First-principles data

According to DFT (PBEsol), alpha-quartz SiO2 (at 12 GPa) has a lowest optical-branch frequency at the BZ center (negative for an imaginary mode) of 154.1 1/cm, an average lattice thermal conductivity at 300 K of 13.67 W/mK, a phonon thermal conductivity perpendicular to the c-axis at 300 K of 9.281 W/mK, a phonon thermal conductivity along the c-axis at 300 K of 22.44 W/mK and a mean phonon thermal conductivity κph at 300 K, excluding phonon-isotope scattering of 13.72 W/mK. Experimentally, SiO2 (P3121) at ambient pressure has a thermal conductivity of 6.21 W/(m K) (single crystal, in the basal plane, 300 K, TPRC recommended value from compiled measurements). Experimentally, SiO2 (quartz, P3121) at ambient pressure has a thermal conductivity of 9 W/(m K) and a thermal conductivity of 13 W/(m K) (single crystal, along c, 298 K).

According to r2SCAN meta-GGA, L12 VPd3 (+2.4% biaxial strain in the (111) plane) (remark: not the ground state) has a cell volume per atom of 15.1 A^3/atom. As measured, unstrained VPd3 (I4/mmm) has a volume of 14.34 Å³/atom (diffraction).

According to MACE-MPA-0 (machine-learned potential), CaMgSi2Al (I-4m2) has a single-crystal elastic constant C44 of 16.24 GPa, a Poisson's ratio (Hill) of 0.324, a polycrystalline longitudinal elastic wave velocity vl of 6.045 km s⁻¹, a speed of sound (shear waves, polycrystal) of 3.085 km s⁻¹ and a θD from the mean sound velocity of 378.9 K.

At the BEEF-vdW level, tetragonal Fe3N2 (I4/mmm) (remark: not the ground state) shows a cell volume per atom of 9.6 A^3/atom.

According to HISS+SOC, trigonal Y3AsTe2 (P-3m1) has a cell volume per atom of 27.4 A^3/atom.

At the HSE06 hybrid DFT level, orthorhombic Ca2CuO3 (Immm) (-1% biaxial strain in the (100) plane) shows a density of states within about 0.2 eV of the Fermi energy of 0.085 states/eV per atom, a total energy per atom referenced to zero strain of 2.974 meV atom⁻¹ and a direction-averaged in-plane stress σip (positive for tension) of -3.883 GPa.

According to r2SCAN meta-GGA, trigonal Sc2BAlN4 (P3m1) has a lowest optical-branch frequency at the BZ center (negative for an imaginary mode) of -225.4 1/cm, an average ε∞ of 5.846, an orientationally averaged refractive index in the long-wavelength limit of 2.418 and a birefringence (ne − no) of -0.180.

At the MACE-MPA-0 (machine-learned potential) level, tetragonal Sr2CuAuO4 (P4/mmm) shows a cell volume per atom of 15.7 A^3/atom.

At the DFT (PBEsol) level, rhombohedral KLaAg2I6 (R3) shows a formation energy of -1.11 eV per atom.

According to optB88-vdW, Nb5Ir (Cmmm) has a density of states within about 0.2 eV of the Fermi energy of 0.623 states/eV per atom.

At the r2SCAN meta-GGA level, cubic Mn3Si (Pm-3n) shows a density of states within about 0.2 eV of the Fermi energy of 0.861 states/eV per atom, a spin polarisation of the electronic states near the Fermi level of 57.16 % and a largest local spin magnetic moment μ_spin of 1.789 μB. Measurements on Mn3Si (D0_3, Fm-3m) find an ordered moment of 0.19 μB (for Mn, 4.2 K, B/D sites).

At the r²SCAN+D3(BJ) level, orthorhombic MgSnAsP (I2_12_12_1) shows a hole effective mass mh* harmonically averaged over directions of 0.267 m_0.

According to r2SCAN meta-GGA, tetragonal Cs2KZrOH5 (I4mm) (-0.5% uniaxial strain along [100]) has a cell volume per atom of 20.6 A^3/atom.

According to PET-MAD-S 1.6+D3(BJ) (machine-learned potential), rhombohedral CdAt2 (R-3m) (at 1 GPa) has a cell volume per atom of 35.9 A^3/atom.

According to HSE06 hybrid DFT, tetragonal Be2SnGeP4 (I-4) has a computed electronic band gap of 1.65 eV.

At the r2SCAN meta-GGA level, tetragonal MgIn2S4 (P-42m) (on the lattice of MgIn2Se4) shows a lowest optical-branch frequency at the BZ center (negative for an imaginary mode) of 73.01 1/cm.

According to rVV10, orthorhombic GaSBr (Pmn2_1) has a B0 of 23 GPa.

According to PET-OMat-S (machine-learned potential), Mo2TaVC2 (Cm) has a lowest optical-branch frequency at the BZ center (negative for an imaginary mode) of 135.4 1/cm.

According to r2SCAN meta-GGA, monoclinic VBiO5 (C2/c) (-0.75% biaxial strain in the (001) plane) has an a-axis length of 7.194 Å, a unit-cell edge length b of 8.850 Å, a cell length c of 7.467 Å, a theoretical density of 5.195 g/cm3, a mean nearest-neighbour distance of 1.803 Å and a shortest bond length from Bi to its first coordination sphere of 2.045 Å.

According to DFT (PBEsol), cubic MgAuIn (F-43m) has an electrical resistivity at 300 K of 5.8 μΩ cm.

At the HLE17 level, Ag2HgSnS2Se2 (C2) shows a hole effective mass mh* harmonically averaged over directions of 0.300 m_0.

According to HSE06 hybrid DFT, cubic NiCuTe (F-43m) (at 15 GPa) has a density of states within about 0.2 eV of the Fermi energy of 0.335 states/eV per atom and an average electron speed at the Fermi level of 9.057 10⁵ m/s.

At the r2SCAN meta-GGA level, hexagonal TiVAlN (P-6m2) shows a theoretical density of 4.736 g/cm3, a mean nearest-neighbour distance of 2.213 Å, an a-axis length of 2.908 Å, a cell length c of 13.39 Å and an average nearest-neighbor distance at the 3-coordinate V site of 2.017 Å.

According to rVV10, rhombohedral Ti3Te5Se (R3) (remark: without LO-TO splitting) has a maximum zone-center phonon frequency (no LO-TO splitting) of 256 1/cm.